Calculated properties

At the HSEsol level, θ-Al2O3 in C2/m shows a calculated band-gap energy of 6.18 eV. As measured, Al2O3 (C2/m) has a band gap of 7.4 eV (θ).

At the PBE+D3(BJ) level, WReS2Se2 in Pm, No. 6 shows an E_form of -0.50 eV per atom.

At the GGA-PBE level, YScInN3 in P3m1, No. 156 (remark: doubtful) shows a directionally averaged hole effective mass (harmonic mean) of 0.545 m0.

According to GGA-PBEsol, PtCo2Al6 in Immm, No. 71 has a V/N of 15.6 Å3/atom.

At the MACE-MPA-0 (machine-learned potential) level, rutile-type CaBr2 in P42/mnm (-2% uniaxial strain along [110]) shows an E_strain of 1.797 meV/atom and an axial stress under uniaxial loading (tensile positive) of -0.843 GPa.

At the PBE+D3(BJ) level, Sn3PtSe8 in C2/m, No. 12 shows a V/N of 24.1 Å3/atom.

At the PBE+U level, InFe3O6 in C2/m, No. 12 shows an a of 5.276 angstrom, a b lattice parameter of 9.042 angstrom, a unit-cell edge length c of 5.465 angstrom and a conventional unit-cell parameter β of 108.2 degrees.

According to GW (G0W0 from PBE), HfO2 in P42/nmc has a calculated band-gap energy of 6.35 eV. As measured, HfO2 (phase not stated) has a band gap of 5.6 eV.

At the GGA-PBEsol level, MnCoNi6 in R-3m, No. 166 shows an a of 3.929 angstrom, a unit-cell edge length c of 19.23 angstrom, a theoretical density of 9.030 g/cc and a mean distance to the closest neighbouring atom of 2.391 angstrom.

At the GGA-PBEsol level, 2H-CuAlO2 in P63/mmc shows a V/N of 10.0 Å3/atom. Experimentally, CuAlO2 (P63/mmc) has a volume of 9.99 Å³/atom (diffraction).

At the GGA-PBEsol level, Pt shows a theoretical density of 21.63 g/cc, a mean distance to the closest neighbouring atom of 2.767 angstrom, an a of 3.913 angstrom and a mean Pt-site bond distance (CN = 12) of 2.767 angstrom. In the lab, it shows a density of 21.45 g/cm³ (pure) and a = 3.91 Å (fcc, X-ray diffraction).

At the GGA-PBEsol level, HfNb5CN5 in P3m1, No. 156 shows an E_form of -1.26 eV per atom.

At the GGA-PBE level, Nb2VRu5B2 in P4/mbm, No. 127 shows an a of 9.342 angstrom and a unit-cell edge length c of 2.969 angstrom.

According to GGA-PBEsol, Ge2Sb2S5 in Cm, No. 8 has a V/N of 22.3 Å3/atom.

At the rigid-ion Morse (force field) level, Sr2ZrO4 in Pbam, No. 55 (+0.5% biaxial strain in the (010) plane) shows a V/N of 15.5 Å3/atom.

According to GGA-PBEsol, SnGeTe2 in Imma, No. 74 has an E_form of -0.17 eV per atom.

According to optB88-vdW, KAlTi2O6 in P4/mmm, No. 123 (remark: doubtful: it includes the strain energy of another functional's geometry) has an E_form of -2.60 eV per atom.

At the rev-vdW-DF2 level, 1T-PtSe2 (remark: without LO-TO splitting) shows an ω_max(Γ) of 221 cm-1.

At the GGA-PBEsol level, Co2PtAl in Pmmm (+1.6% biaxial strain in the (100) plane) shows an a of 2.630 angstrom, a b lattice parameter of 3.653 angstrom, a unit-cell edge length c of 5.213 angstrom, a theoretical density of 11.27 g/cc, a mean distance to the closest neighbouring atom of 2.543 angstrom and a shortest Co nearest-neighbour distance of 2.496 angstrom.

At the GGA-PBEsol level, a freestanding sheet of ZrSSe (+3% biaxial strain in its plane) shows a lowest zone-center optical phonon frequency (negative if imaginary) of 113.0 cm-1.

According to LDA, Pb2FeNbO6 in P4/mmm, No. 123 (+1.6% uniaxial strain along [001], other dimensions held) has a DOS near EF (about ±0.2 eV) of 0.316 states/eV per atom, a DOS spin polarization near EF of -45.18 % and a largest atomic spin magnetic moment of 3.043 μB. As measured, unstrained PbFe0.5Nb0.5O3 (alloy, rhombohedral perovskite, R3) has an ordered moment of 2.55 μB (polycrystal, for Fe, 4.2 K, neutron diffraction).

At the r²SCAN level, YHfC4 in Pmmm, No. 47 shows a DOS near EF (about ±0.2 eV) of 0.193 states/eV per atom.

According to HSE03, Ta3VO10 in Amm2 (+4.5% shear strain between [001] and [100]) has a calculated lowest direct bandgap of 3.086 eV.

At the GW (G0W0 from PBEsol) level, half-Heusler ZrCoBi shows a calculated lowest direct bandgap of 1.709 eV.

According to r²SCAN, CdCuSSe in P3m1, No. 156 (at 4 GPa) has a DOS near EF (about ±0.2 eV) of 0.577 states/eV per atom and a mean Fermi speed of 3.706 10⁵ m/s.

According to MACE-MPA-0 (machine-learned potential), Ag2SnBr4Cl2 in I4/mmm, No. 139 (remark: doubtful: it relaxed to a cell whose proportions differ from the given one's by over 8%) has a V/N of 29.0 Å3/atom.

According to SevenNet-0 (machine-learned potential), IrCu3Al8 in C2, No. 5 has a lowest zone-center optical phonon frequency (negative if imaginary) of 48.90 cm-1.

At the optB88-vdW level, Pb6HgZnTe8 in P2/m, No. 10 shows an electron effective mass of 0.14 m0.

At the GGA-PBEsol level, Ag2CuSn in Pmn21 (+0.8% biaxial strain in the (100) plane) shows a calculated band-gap energy of 0.00 eV.

At the GGA-PBE level, Au3Ag3In2Sn in P3m1, No. 156 shows a V/N of 23.3 Å3/atom.

At the GGA-PBE level, Ga5AlP6 in P31m, No. 157 shows a calculated band-gap energy of 1.54 eV.

At the r²SCAN level, Ge2InSbTe5 in P3m1 (+1.6% uniaxial strain along [1-100], other dimensions held) shows a DOS near EF (about ±0.2 eV) of 0.266 states/eV per atom.